First-principles data

With r²SCAN, we obtain for monoclinic Li2BiSbO4 in P2/m a mean distance between the oxygen site and the 6 closest atoms of 2.356 Å.
With HSE, we obtain for tetragonal Ag5In in P4/mmm a heat of formation of -0.01 eV atom⁻¹.
Calculations on cubic In4BiSb3 in P-43m (+2.4% uniaxial strain along [001], other dimensions held) with optB88-vdW yield a calculated band gap of 0.00 eV.
Calculations on CuPt-type GaAs0.5Sb0.5 (-1.5% biaxial strain in the (0001) plane) with PET-MAD-S 1.6 (machine-learned potential) yield a V/N of 25.2 A^3/atom.
Calculations on cubic HfPtSi in F-43m with MACE-MPA-0 (machine-learned potential) yield a bulk elastic modulus of 188 GPa.
Measurements on LaCuSi (P63/mmc) find a volume of 21.41 Å³/atom (diffraction). Calculations on hexagonal LaCuSi in P63/mmc with PET-OMat-S (machine-learned potential) yield a V/N of 21.4 A^3/atom.
With GGA-PBEsol, we obtain for tetragonal Mg2CoPtSb2 in P-4m2 a V/N of 19.2 A^3/atom.
With r²SCAN, we obtain for rhombohedral ZnAlSbTe in R3m (+2% uniaxial strain along [1-100]) a ⟨ε⊥⟩ of -0.493 %.